| Compound | Symmetry | System | lab value | Method | Remark | net spin moment [μB/atom] |
|---|---|---|---|---|---|---|
| NiCoMo | P3m1 | - | - | LDA | doubtful | 0.2 |
| MoNbTi2O8 | C2/m | at 8 GPa | - | r²SCAN+rVV10 | - | 0.2 |
| NaMnO2 | P-1 | +1% uniaxial strain along [001], other dimensions held | - | vdW-DF | - | 0.0 |
| CoMoW₂ | Fm3̄m | -0.8% [111] uniaxial strain | - | PBEsol | - | 0.4 |
| RhCo | P3m1 | - | - | PBEsol | - | 1.0 |
| V₃C₂F | P4̄m2 | (001) in-plane biaxial strain of +2.4% | - | PBE | - | 0.3 |
| Ni₂Fe | Fd3̄m | - | Ni2Fe (alloy, Fm-3m): saturation moment per atom 1.444 μB (2 K, SQUID) | LAK | - | 1.4 |
| Mn3AuZn2 | Cmmm | +1.6% uniaxial strain along [001], other dimensions held | - | WC | - | 1.6 |